Calculations on Pb4Hf2Ta2O13 (lead hafnium tantalum oxide) (No. 44) (ion: Mn4+) with a hybrid's calculation of manganese's light (HSE06 ΔSCF on r2SCAN+U's structure, scaled to measurement) yield an energy of Mn⁴⁺'s ²E line of 1.79 eV.
Calculations on ZnInAlO4 (P2/m) with a hybrid's calculation of manganese's light (HSE06 ΔSCF on r2SCAN+U's structure, scaled to measurement) yield an energy of Mn⁴⁺'s ²E line of 1.94 eV.
With a hybrid's calculation of manganese's light (HSE06 ΔSCF on r2SCAN+U's structure, scaled to measurement), we obtain for tantalum oxide phosphate (No. 129) (ion: Mn4+) an energy of Mn⁴⁺'s ²E line of 1.60 eV.